Simulation summary

Task: estimate the HSE06 result for PtCu2Al [I-4m2, No. 119] (on the lattice of PtNi2Al) (remark: without LO-TO splitting).
Answer: highest optical phonon frequency at Γ 305 cm^-1

Task: estimate the SevenNet-l3i5 (machine-learned potential) result for BaCuF4 [P4/mbm, No. 127].
Answer: formation energy -2.75 eV per atom

Q: What does r2SCAN give for BaPt2B2C [I4/mmm, No. 139]?
A: The room-temperature resistivity is 19.0 μΩ-cm.

Q: What does r2SCAN give for ZnSe (zinc(II) selenide) [R3m, No. 160]?
A: The unit-cell edge length a is 4.002 Å, the lattice constant c is 29.52 Å, the ρ is 5.269 g cm⁻³ and the average nearest-neighbour interatomic distance is 2.453 Å.
When ZnSe (F-43m) is measured, the density is 5.27 g/cm³ (300 K).

Q: What does r2SCAN give for Th4N4Cl3F [Cm, No. 8] (remark: doubtful: two programs disagree under PBEsol)?
A: The electron effective mass m* is 1.16 m_0.

Q: What does LDA give for VIrSi [F-43m]?
A: The formation energy is -0.61 eV per atom.

Q: What does PET-OMat-S (machine-learned potential) give for CrHfAs2 [P-3m1, No. 164] (+2% biaxial strain in the (0001) plane)?
A: The volume per atom is 18.8 Å^3/atom.

Q: What does PBEsol give for D022 NbNi3 (-0.5% uniaxial strain along [110])?
A: The volume per atom is 11.9 Å^3/atom.
In the lab, unstrained NbNi3 (I4/mmm) shows a volume of 12.14 Å³/atom (diffraction).

Q: What does HSE12s give for Pt3TeS2Se3 [Cm] (-2% uniaxial strain along [010])?
A: The computed smallest direct gap is 0.970 eV.

Q: What does r2SCAN give for Sc4Ag4AlGa3 [Imm2, No. 44]?
A: The volume per atom is 18.5 Å^3/atom.

Q: What does HSE06+D3(BJ) give for As3PSe6 [Pm, No. 6] (on the lattice of As3PTe6)?
A: The computed bandgap is 0.51 eV.

Q: What does LDA give for LiHfRhSn [F-43m]?
A: The electron effective mass m* is 2.55 m_0.

Q: What does MACE-MPA-0+D3(BJ) (machine-learned potential) give for K5AuAs2 [R-3m, No. 166]?
A: The lowest q = 0 optical phonon frequency ν_opt (minus sign if imaginary) is 47.32 cm^-1.

Q: What does HSE06 give for Al3GaO6 [Pc] (-1% uniaxial strain along [010])?
A: The computed smallest direct gap is 6.405 eV.
In experiments on Al3GaO6 (alloy, R-3c), the band gap is 7.88 eV (film, XPS energy-loss onset).

Q: What does rVV10 give for Ga2Al2Te5S [Cm, No. 8]?
A: The volume per atom is 29.4 Å^3/atom.

Q: What does TM give for In2AsSb [C2/m, No. 12]?
A: The near-Fermi-level density of states (DOS, window half-width ≈ 0.4 eV) is 0.473 states/eV per atom.

Task: estimate the rVV10 result for Ti3PtS4Se2Te2 [P1, No. 1].
Answer: K0 35 GPa

Task: estimate the PBEsol result for LaYInAl [Imm2].
Answer: computed bandgap 0.00 eV

Q: What does PET-OMat-S (machine-learned potential) give for Ga3AsSb2 [Cmc21]?
A: The volume per atom is 27.9 Å^3/atom.

Q: What does HSEsol+SOC give for Ni3CuAl2 [P4/mmm, No. 123]?
A: The volume per atom is 11.2 Å^3/atom.

Task: estimate the r2SCAN result for Ti3NbC2N2 [P4mm, No. 99].
Answer: near-Fermi-level density of states (DOS, window half-width ≈ 0.2 eV) 0.373 states/eV per atom

Task: estimate the AM05 result for CaAs2 [P21/m].
Answer: volume per atom 22.5 Å^3/atom

Q: What does PBEsol give for β-lead(IV) oxide [P42/mnm, No. 136] (-1.2% biaxial strain in the (100) plane)?
A: The lowest q = 0 optical phonon frequency ν_opt (minus sign if imaginary) is 82.55 cm^-1.

Q: What does PBEsol give for KMg4P3 [P4/mmm]?
A: The formation energy is -0.62 eV per atom.

Q: What does optB88-vdW give for Hf2PtTe6 [P-3m1, No. 164]?
A: The lowest q = 0 optical phonon frequency ν_opt (minus sign if imaginary) is 20.94 cm^-1.

Q: What does r2SCAN+D3(BJ) give for HfSi4C5 [P3m1]?
A: The directional harmonic mean hole mass ⟨1/mh*⟩⁻¹ is 0.682 m_0.

Q: What does HSE06 give for Li3Cl2At [Imm2, No. 44] (+2.4% biaxial strain in the (001) plane)?
A: The computed smallest direct gap is 4.357 eV.

Task: estimate the r2SCAN result for Hf2Nb2N3 [Imm2, No. 44] (on the lattice of Hf2W2N3).
Answer: average nearest-neighbour interatomic distance 2.149 Å and average first-shell bond length around the Nb site 2.189 Å

Task: estimate the PET-OMat-S (machine-learned potential) result for CaNb2Ru3 [P4/mmm, No. 123].
Answer: formation energy -0.15 eV per atom

Q: What does MACE-MPA-0 (machine-learned potential) give for Al5As2Sb3 [R3m, No. 160]?
A: The lowest q = 0 optical phonon frequency ν_opt (minus sign if imaginary) is 38.56 cm^-1.

Q: What does PBEsol give for Zr2CuZn6 [P6/mmm]?
A: The K0 is 108 GPa.

Q: What does MACE-MPA-0 (machine-learned potential) give for TaPd2In [P4/mmm, No. 123]?
A: The second-order elastic constant C44 is 62.70 GPa, the VRH Poisson's ratio is 0.346, the polycrystalline longitudinal elastic wave velocity vl is 4.101 km s⁻¹, the transverse elastic wave velocity in the polycrystal is 1.991 km s⁻¹ and the Debye characteristic temperature from elastic data is 257.7 K.